Crystal	Symmetry	System	lab value	Functional	Remark	Magnetic moment [Bohr magnetons per atom]
CrAg3	I4/mmm	-	-	r2SCAN	-	0.0
BaCaRuGaO6	F-43m	-	-	PBEsol	not the ground state	0.3
Co2PtSiGe	Amm2	at 6 GPa	-	r2SCAN	-	0.0
CoFe7	Fm-3m	-	-	LDA	-	1.7
MnAl	Pm-3m	+2.4% biaxial strain in the (001) plane, other dimensions held	-	MS1	-	1.5
VSn2PtSe8	P3m1	+0.8% uniaxial strain along [0001]	-	HSEsol	-	0.1
Cu6Fe2ZrS8	P-4m2	-	-	r2SCAN	not the ground state	0.4
CoPd3	Pmmn	spin-parallel state	CoPd3 (alloy, Fm-3m): saturation moment per atom 0.85 μB (magnetic induction)	AM05	-	0.8
CoMo2Ru3	P-6m2	-	-	r2SCAN	-	0.4
Co3Cu	P-6m2	+0.8% biaxial strain in the (0001) plane	-	rSCAN	-	1.3
C4H8CuN2O4	P21/c	at 2 GPa	-	HSE06+D3	-	0.1
Zn4NiMnGa2	P4/mmm	-	-	HSE06	not the ground state	0.6
rokühnite (H4FeO2Cl2)	-	+3% uniaxial deformation along [001]	unstrained H4FeO2Cl2 (C2/m): saturation moment per atom 0.4722 μB (in a saturating field, 4 K, static-field magnetization)	r²SCAN+rVV10	-	0.4
Tl2MnF5	P4/mmm	-	-	LDA+U	-	0.5
Zr2FeIr	P4/mmm	up-up-down spin configuration	-	r2SCAN	-	0.2
Cs2NiF5	P4/mmm	-	-	PBEsol	-	0.0
Sc6Ru4FeCo	P4/mmm	-	-	HSE06	-	0.3
Th3P4-type U3Sb4	-	-	saturation moment per atom 0.686 μB (Th3P4 type)	PBEsol+SOC	-	0.7
CeSc2In3	P4/mmm	in the unit cell of CeY2In3	-	PBEsol+U+SOC	-	0.1
RuRh4Ni5	P3m1	-	-	LDA	-	0.3
Sc2CoPb	P4/mmm	-	-	MGGAC	doubtful	0.2
Y3Fe5O12	Ia-3d	-	saturation moment per atom 0.251 μB (garnet, 0 K)	PBEsol	-	0.8
Fe5PtPdNi3	Amm2	-	-	WC	-	1.6
CsUCuSe3	Cmcm	+1.5% (100) biaxial strain	-	HSE06	-	0.3